GGA-PBEsol gives Ti2HfCN2 (space group I4/mmm) an atomic volume of 10.4 Å³ per atom.
GGA-PBE gives BaNi2As2 (space group C2/m) a unit-cell parameter a of 12.33 Å, a b-axis lattice constant of 4.180 Å, a unit cell dimension c of 4.209 Å, a density ρ of 6.564 g/cm3, a mean nearest-neighbour distance of 2.568 Å and a β (conventional cell) of 109.4 °.
r²SCAN gives CaCr2O4 (space group Fd-3m) a conduction-band effective mass of 1.03 mₑ.
SCAN predicts that a substitutional Te impurity at the Se site (TeSe) in Cu3Se2 (space group Cm) (1 out of 12) (remark: doubtful: it includes the strain energy of another functional's geometry) has an energy of substitution of 0.29 eV.
PBE+D3(BJ) gives a freestanding sheet of AlNbN2Br2 (space group Pm) (1 layer thick) a calculated band-gap energy of 1.12 eV.
PET-OMAD-S (machine-learned potential) predicts that ordered Ge0.5SiSn0.5C (space group Cm) has a heat of formation of 0.37 eV atom⁻¹.
vdW-DF-cx gives Fe3Ni2(001) surface (space group Immm) (slab thickness = 13.3 Å) a net magnetization of 1.85 μB per atom.
MACE-MPA-0 (machine-learned potential) predicts that ordered Zn0.5Cd0.5Ga2O4 (space group F-43m) has a heat of formation of -1.85 eV atom⁻¹.
GFN1-xTB (tight binding) predicts that ordered Si0.5Sn0.125Ge0.375 (space group Pm-3m) has a K0 of 109 GPa.
GGA-PBEsol gives TiRuO4(010) surface (space group Cmmm) (slab thickness = 6.6 Å) a net magnetization of 0.14 μB per atom.
DFT-LDA predicts that AgSbO3 (space group P4/mbm) has an atomic volume of 12.0 Å³ per atom. When AgSbO3 (Fd-3m) is measured, the volume is 13.44 Å³/atom (298 K, diffraction).
HSE gives Na6PbO5(100) surface (space group I4mm) (slab thickness = 11.7 Å) a conduction band minimum below the vacuum level of 3.32 eV.
GGA-PBEsol predicts that ZrTiO4 (space group I41md) has an atomic volume of 11.6 Å³ per atom.
r2SCAN+rVV10 gives ordered Nb3Al0.5Ga0.5 (space group Pm-3) a calculated band-gap energy of 0.00 eV.
GGA-PBE predicts that Ca4Bi2O (space group I4/mmm) has a conduction-band effective mass of 0.22 mₑ.
GGA-PBEsol predicts that ordered Al0.5Ga1.5O3 (space group Cm) has a heat of formation of -2.22 eV atom⁻¹.
rev-vdW-DF2 predicts that a freestanding sheet of WO2Br2 (space group Pmma) (2-layer slab) has a valence band maximum below the vacuum level of 6.90 eV.
r²SCAN gives CaBi2(001) surface (space group Cmcm) (slab thickness = 11.3 Å) a mean nearest-neighbour distance of 3.203 Å, a distance between the top and bottom atomic planes of the slab of 9.321 Å and a shortest interatomic distance d_min of 2.986 Å.
SevenNet-0 (machine-learned potential) predicts that CsRbLiInCl6 (space group R3m) has a heat of formation of -1.72 eV atom⁻¹.
r²SCAN predicts that SnP3 (space group R-3m) has a near-Fermi-level density of states (DOS, window half-width ≈ 0.4 eV) of 0.207 states/eV per atom.
RPBE gives RuCoSi2(110) surface (space group P4/mmm) (slab thickness = 4.1 Å) a near-Fermi-level density of states (DOS, window half-width ≈ 0.2 eV) of 0.733 states/eV per atom.
DFT-LDA gives the (11-20) surface of silver subfluoride (Ag2F) (slab thickness = 4.4 Å) (remark: doubtful: it includes the strain energy of another functional's geometry) a surface energy per unit area of 1.05 J/m2.
GGA-PBEsol gives Li2ScAg2 (space group C2/m) a near-Fermi-level density of states (DOS, window half-width ≈ 0.2 eV) of 0.448 states/eV per atom.
EAM (force field) gives TiW4(010) surface (space group Fmmm) (slab thickness = 9.0 Å) a surface energy per unit area of 2.30 J/m2.
PBE0@PBE predicts that CuPt-type In0.5Al0.5P(11-20) surface (slab thickness = 8.0 Å) has a calculated band-gap energy of 2.76 eV. In the lab, In0.5Al0.5P (alloy, F-43m) shows a smallest direct gap of 2.61 eV (film, 6e+17 carriers per cm³, p-type cladding layer in laser structure, photoreflectance).
GGA-PBE gives a substitutional Nb impurity at the Zr site (NbZr) in ordered Zr0.5Ti0.5N (space group C2/m) (12.5% Nb-doped) a unit-cell parameter a of 10.38 Å, a b-axis lattice constant of 3.128 Å, a unit cell dimension c of 5.435 Å, a ⟨dNN⟩ (dopant site, 6-fold coordination) of 2.231 Å and an atomic volume change ΔΩ/Ω0 of -0.864 %.
GGA-PBEsol gives a neutral Nb vacancy (VNb) in Ba2CaPbNb4O12 (space group Fmmm) (40-atom supercell, referenced to the pure elements) an E_form of 1.52 eV.
SCAN predicts that ordered Zr0.5Hf0.5O2(100) surface (space group I-4m2) (slab thickness = 8.1 Å) (remark: doubtful: it includes the strain energy of another functional's geometry) has a surface energy per unit area of 1.11 J/m2.
r²SCAN predicts that ordered Ge0.25Si0.75 (space group Pmn2_1) has an atomic volume of 20.7 Å³ per atom.
HSEsol predicts that ordered Sc0.8Al0.1Ga0.1N (space group R-3m) (remark: doubtful: it includes the strain energy of another functional's geometry) has an E_mix (ref. Sc4GaN5 and Sc4AlN5, both R-3m) of 0.436 meV atom⁻¹.
GGA-PBE gives Ag3Pd(111) surface (space group Pm-3m) (slab thickness = 7.1 Å) a mean nearest-neighbour distance of 2.856 Å, a distance between the top and bottom atomic planes of the slab of 4.724 Å and a shortest interatomic distance d_min of 2.821 Å.
HSE06@PBE predicts that a neutral Se vacancy (VSe) (site 6 of 6) in ordered Bi2Se1.5Te1.5 (space group Pm) (40-site supercell) has a calculated largest spacing between adjacent energy levels near the Fermi level of 0.561 eV and a calculated E_gap (HOMO-LUMO) of 0.561 eV.